Computed values

At the r2SCAN level, the (112̄0) facet of gallium aluminum antimonide GaAlSb₂ (R3m) (8.8 Å thick layer) shows a computed smallest valence-to-conduction band gap at the same k-point of 1.244 eV.
At the PBE+D3 level, SnGeO₄(1 0 0) (Cmmm) (12.9 Å thick layer) shows a computed smallest valence-to-conduction band gap at the same k-point of 0.791 eV.
At the PBE level, the (101̄0) facet of scandium indium nitride Sc₂InN₃ (P3̄m1) (11.2 Å thick layer) shows a computed smallest valence-to-conduction band gap at the same k-point of 0.445 eV.
At the PBE level, black orthorhombic PbCsI₃ shows a computed smallest valence-to-conduction band gap at the same k-point of 2.545 eV.
At the HSE06@PBE level, a sheet of Sn4SeS7 (P3m1) (2 layers) shows a computed smallest valence-to-conduction band gap at the same k-point of 2.097 eV.
According to LDA, rhombohedral InSe (remark: doubtful: the gap is so narrow that the bands may be crossed or inverted) has a computed smallest valence-to-conduction band gap at the same k-point of 0.097 eV. In the lab, InSe (R3m) shows a smallest direct gap of 1.35 eV (rhombohedral).
According to PBE+D3(BJ), In₂PAs(112̄0) (R3m) (4.2 Å thick layer) has a computed smallest valence-to-conduction band gap at the same k-point of 1.975 eV.
According to PBE, corundum-type In₂O₃(0001) (R3̄c) (9.7 Å thick layer) has a computed smallest valence-to-conduction band gap at the same k-point of 1.458 eV. When bulk In2O3 (Ia-3) is measured, the band gap is 2.6 eV.
At the r²SCAN+D3(BJ) level, W₂SSe₃ (Pmc2₁) shows a computed smallest valence-to-conduction band gap at the same k-point of 1.436 eV.
At the PBE0@PBE level, B₃PAsSb (P3m1) shows a computed smallest valence-to-conduction band gap at the same k-point of 2.962 eV.
At the HSE06 level, rock-salt SnSe(0 0 1) (Fm3̄m) (6.0 Å thick layer) shows a computed smallest valence-to-conduction band gap at the same k-point of 1.145 eV. Experiment gives bulk SnSe (orthorhombic layered Pmcn, Pnma) a smallest direct gap of 1.05 eV (300 K, polarised white-light reflection/transmission).
According to HSE06@PBE, Al₂GeSiO₇(0 1 0) (Cm) (3.9 Å thick layer) has a computed smallest valence-to-conduction band gap at the same k-point of 2.962 eV.
At the HSE06@PBE level, the (010) surface of Ta2O5 (Cmmm) (6.5 Å film) shows a computed smallest valence-to-conduction band gap at the same k-point of 4.810 eV. Measurements on bulk Ta2O5 (Amm2) find a band gap of 4.0 eV (powder, diffuse reflectance).
According to r2SCAN, Cd₅S₂Se₂Te(1 0 0) (I4̄m2) (8.6 Å thick layer) has a computed smallest valence-to-conduction band gap at the same k-point of 1.528 eV.
According to HSE06, a sheet of HfSnS2Se2 (P2/m) (1 layer) (remark: doubtful: the gap is so narrow that the bands may be crossed or inverted) has a computed smallest valence-to-conduction band gap at the same k-point of 0.897 eV.
According to PBE, the (1 1 0) facet of cesium palladium fluoride Cs₂PdF₆ (Fm3̄m) (12.6 Å thick layer) has a computed smallest valence-to-conduction band gap at the same k-point of 2.019 eV.